DFT results

## α-bismuth ferrite, +5.4% shear strain between [1-100] and [11-20]
r²SCAN+rVV10 results
remark: doubtful
hole mass (harmonic mean over directions): 5.248 m_e

## spinel CuRh2Se4
MACE-MPA-0 (machine-learned potential) results
energy of formation: -0.40 eV per atom

## MgHg2Zn3Te6 (P3m1), -2.4% biaxial strain in the (10-10) plane
r²SCAN results
theoretical smallest direct gap: 0.728 eV

## HfNb4 (C2/m), on the lattice of TiNb4
r²SCAN+SOC results
theoretical band gap: 0.00 eV

## Mn2GeSe4 (I-42m), -2.4% uniaxial strain along [001]
LDA results
remark: doubtful
hole mass (harmonic mean over directions): 2.484 m_e

## SrZrSb (I4/mmm)
SevenNet-l3i5 (machine-learned potential) results
shear modulus (Hill average): 21.32 GPa
Young's modulus (Hill average): 54.61 GPa
elastic constant C11: 72.13 GPa
elastic constant C12: 41.21 GPa
elastic constant C13: 26.42 GPa
elastic constant C33: 52.07 GPa

## cubic barium disilicide, +1.2% biaxial strain in the (001) plane
evGW@r²SCAN results
remark: doubtful
theoretical band gap: 0.29 eV
measured: unstrained BaSi2 (Pnma): band gap = 1.24 eV (diffuse reflectance)

## V2WSiGe5 (P1), -3.6% uniaxial strain along [010]
HSE06 results
theoretical band gap: 0.00 eV

## Co5Ru2 (C2/m)
N12 results
remark: doubtful: it includes the strain energy of another functional's geometry
energy of formation: 0.11 eV per atom

## Sc2Hg3Sb4 (P-43m), +3.6% uniaxial strain along [110], other dimensions held
vdW-DF2 results
remark: doubtful: the gap is so narrow that the bands may be inverted
hole mass (harmonic mean over directions): 0.142 m_e

## ordered Ta0.5Nb0.5VCr (Imm2)
PBEsol results
density of states within about 0.2 eV of the Fermi level: 0.486 states/eV per atom

## Mg3MnO4 (Cmmm)
HSE06 results
bulk modulus: 165 GPa

## Y3Ge7 (Cmmm), +1.2% biaxial strain in the (001) plane
PBEsol results
density of states within about 0.2 eV of the Fermi level: 0.374 states/eV per atom
energy relative to the unstrained cell: 2.405 meV/atom
mean in-plane stress, positive in tension: 1.636 GPa

## ordered NbMnNiAl0.75Ga0.25 (P-43m)
WC results
remark: doubtful: it includes the strain energy of another functional's geometry
energy of formation: -0.25 eV per atom

## Ba4PtAg (C2/m)
HSE06 results
density of states within about 0.2 eV of the Fermi level: 0.679 states/eV per atom

## C6H18BGaO (P21/c)
r²SCAN+D3(BJ) results
remark: doubtful: the cell isn't fully relaxed
mean electron mass: 0.87 electron masses

## coesite (silica), -0.8% uniaxial strain along [001]
BKS (force field) results
energy relative to the unstrained cell: 0.264 meV/atom
uniaxial stress, positive in tension: -0.897 GPa

## FePd2Mn5 (I4/mmm), at 1.5 GPa
PBEsol results
remark: doubtful
lattice constant a: 3.632 Å
lattice constant c: 14.24 Å
density: 9.610 g/cm³
mean distance to the nearest neighbour: 2.469 Å
mean distance from the Mn site to its 12 nearest neighbours: 2.538 Å

## ordered Hf2Zr0.5Ti0.5N2O3 (Cm), at 2 GPa
r²SCAN results
volume: 13.4 Å³ per atom

## IrCo3Ni (Imm2), +1% biaxial strain in the (010) plane
PET-OMat-S (machine-learned potential) results
volume: 11.8 Å³ per atom

## Y3PtZn2 (P-3m1)
AM05 results
remark: doubtful: it includes the strain energy of another functional's geometry
energy of formation: -0.62 eV per atom

## CaLi2SiTe4 (I-42m)
PBEsol results
density: 4.412 g/cm³
mean distance to the nearest neighbour: 2.675 Å
lattice constant a: 7.468 Å
lattice constant c: 7.997 Å
mean distance from the Ca site to its 4 nearest neighbours: 3.305 Å

## Zn2Pb3S3Se2 (Imm2)
PBEsol results
remark: doubtful: the gap is so narrow that the bands may be crossed or inverted
theoretical band gap: 0.05 eV

## Cr2AgS4 (Fd-3m), spins parallel
HSE06 results
theoretical band gap: 0.00 eV